Simulation summary

Q: What does r²SCAN+rVV10 give for Sn4SeS3 (space group P-1)?
A: The density ρ is 5.409 g/cm3, the average nearest-neighbor distance is 2.650 Å, the unit cell dimension a is 7.258 Å, the unit-cell edge length b is 7.259 Å and the lattice parameter c is 8.616 Å.

Task: estimate the r2SCAN result for Zr5Si2C3 (space group R-3m).
Answer: density ρ 5.828 g/cm3, average nearest-neighbor distance 2.414 Å, unit cell dimension a 3.337 Å, lattice parameter c 48.60 Å and mean bond length between the Si site and its 12 nearest neighbours 3.093 Å

Q: What does r2SCAN give for Li₂C₂N₂TeSe (space group P3m1)?
A: The density ρ is 2.174 g/cm3, the average nearest-neighbor distance is 1.544 Å, the unit cell dimension a is 4.612 Å, the lattice parameter c is 22.60 Å and the average first-shell bond length around the Li site is 1.931 Å.

Task: estimate the r2SCAN result for IrCoPbO₆ (space group P-31c).
Answer: density ρ 8.508 g/cm3, average nearest-neighbor distance 1.931 Å, unit cell dimension a 5.083 Å and lattice parameter c 9.671 Å

Task: estimate the PBEsol result for YbB₁₂ (space group Fm-3m).
Answer: density ρ 4.899 g/cm3, average nearest-neighbor distance 1.788 Å, unit cell dimension a 7.432 Å and mean bond length between the Yb site and its 24 nearest neighbours 2.763 Å
In the lab, it shows a density of 4.824 g/cm³ (UB12 type) and a = 7.46 Å (120 K, diffraction).

Task: estimate the HSE06 result for Ba₃CaPb₂O₈ (space group P-3m1).
Answer: density ρ 6.365 g/cm3, average nearest-neighbor distance 2.160 Å, unit cell dimension a 6.215 Å, lattice parameter c 7.757 Å and mean bond length between the Pb site and its 4 nearest neighbours 2.032 Å

Q: What does r2SCAN give for NbNi₃ (space group R-3m)?
A: The density ρ is 9.252 g/cm3, the average nearest-neighbor distance is 2.511 Å, the unit cell dimension a is 5.093 Å, the lattice parameter c is 19.35 Å and the smallest separation between any nickel atom and another atom is 2.474 Å.

Task: estimate the PBEsol result for CaMn₂P₂ (space group P-3m1).
Answer: density ρ 4.367 g/cm3, average nearest-neighbor distance 2.358 Å, unit cell dimension a 3.728 Å, lattice parameter c 6.695 Å and mean bond length between the P site and its 4 nearest neighbours 2.250 Å

Q: What does PBEsol give for Mn₂Co₅Pt (space group P4mm)?
A: The density ρ is 10.63 g/cm3, the average nearest-neighbor distance is 2.451 Å, the unit cell dimension a is 2.733 Å, the lattice parameter c is 12.55 Å and the average first-shell bond length around the Co site is 2.580 Å.

Q: What does HSE06 give for Sr₂CoN₂O₈ (space group C2/m)?
A: The density ρ is 3.809 g/cm3, the average nearest-neighbor distance is 1.597 Å, the unit cell dimension a is 11.47 Å, the unit-cell edge length b is 4.840 Å, the lattice parameter c is 6.297 Å and the lattice angle β of the conventional cell is 103.3 °.

Task: estimate the r2SCAN result for Cs₂MgZnP₂ (space group P-4m2).
Answer: density ρ 4.119 g/cm3, average nearest-neighbor distance 2.888 Å, unit cell dimension a 4.361 Å, lattice parameter c 8.849 Å and mean bond length between the Zn site and its 4 nearest neighbours 2.577 Å

Q: What does r2SCAN give for YbPt (space group Pm-3m)?
A: The density ρ is 15.02 g/cm3.

Task: estimate the r2SCAN result for Mg₃VIr₄ (space group R-3m).
Answer: density ρ 12.92 g/cm3, average nearest-neighbor distance 2.595 Å, unit cell dimension a 4.336 Å and mean bond length between the Ir site and its 14 nearest neighbours 2.829 Å

Task: estimate the PBEsol result for rhombohedral LaGaO3 (space group R-3c).
Answer: density ρ 7.282 g/cm3, average nearest-neighbor distance 2.060 Å, unit cell dimension a 5.526 Å, lattice parameter c 13.28 Å and mean bond length between the Ga site and its 6 nearest neighbours 1.975 Å
In the lab, it shows a = 5.543, c = 13.437 Å (trigonal). In the lab, LaGaO3 (perovskite, Pnma) shows a density of 7.208 g/cm³ (from unit-cell volume).

Task: estimate the r2SCAN result for CaMg3La2Ni4 (space group C222).
Answer: density ρ 5.024 g/cm3, average nearest-neighbor distance 2.646 Å, unit cell dimension a 5.886 Å, unit-cell edge length b 11.94 Å, lattice parameter c 5.887 Å and mean bond length between the Ni site and its 9 nearest neighbours 2.894 Å

Task: estimate the PBEsol result for Cr₄HfSe₈ (space group P-3m1).
Answer: density ρ 6.672 g/cm3, average nearest-neighbor distance 2.510 Å, unit cell dimension a 7.100 Å, lattice parameter c 5.806 Å and mean bond length between the Hf site and its 8 nearest neighbours 2.717 Å

Q: What does r2SCAN give for Nb₆Si₂BC (space group C2/m)?
A: The density ρ is 7.218 g/cm3, the average nearest-neighbor distance is 2.283 Å, the unit cell dimension a is 10.39 Å, the unit-cell edge length b is 3.367 Å, the lattice parameter c is 8.367 Å and the lattice angle β of the conventional cell is 90.15 °.

Task: estimate the r2SCAN result for Ag₇Ni₃ (space group C2/m).
Answer: density ρ 10.18 g/cm3, average nearest-neighbor distance 2.702 Å, unit cell dimension a 14.19 Å, unit-cell edge length b 3.929 Å, lattice parameter c 5.573 Å and lattice angle β of the conventional cell 102.2 °

Q: What does PBEsol give for Cu₂FeGaSe₄ (space group I-42m)?
A: The density ρ is 5.642 g/cm3, the average nearest-neighbor distance is 2.375 Å, the unit cell dimension a is 5.528 Å, the lattice parameter c is 10.95 Å and the mean bond length between the Fe site and its 4 nearest neighbours is 2.364 Å.

Q: What does r2SCAN give for Cs₂In₂Bi₂S (space group I4/mmm)?
A: The density ρ is 5.610 g/cm3, the average nearest-neighbor distance is 3.012 Å, the unit cell dimension a is 5.493 Å, the lattice parameter c is 18.55 Å and the mean bond length between the In site and its 2 nearest neighbours is 2.747 Å.

Q: What does PBEsol give for Gd₄BiSbC₄ (space group P4/mmm)?
A: The density ρ is 8.445 g/cm3, the average nearest-neighbor distance is 2.569 Å, the unit cell dimension a is 3.578 Å, the lattice parameter c is 15.47 Å and the mean bond length between the C site and its 4 nearest neighbours is 2.351 Å.

Q: What does r2SCAN give for Zr₂Ti₂Hg (space group Cmmm)?
A: The density ρ is 7.871 g/cm3, the average nearest-neighbor distance is 3.030 Å, the unit cell dimension a is 4.348 Å, the unit-cell edge length b is 21.67 Å, the lattice parameter c is 4.289 Å and the mean bond length between the Hg site and its 12 nearest neighbours is 3.063 Å.

Task: estimate the r2SCAN result for WBO₄ (space group I-4).
Answer: density ρ 4.552 g/cm3, average nearest-neighbor distance 1.521 Å, unit cell dimension a 5.527 Å, lattice parameter c 6.178 Å and mean bond length between the W site and its 4 nearest neighbours 1.830 Å

Q: What does HSE06 give for Ca2Zn3S3Te2 (space group R3m)?
A: The density ρ is 3.699 g/cm3, the average nearest-neighbor distance is 2.510 Å, the unit cell dimension a is 4.312 Å, the lattice parameter c is 52.51 Å and the average first-shell bond length around the Ca site is 2.668 Å.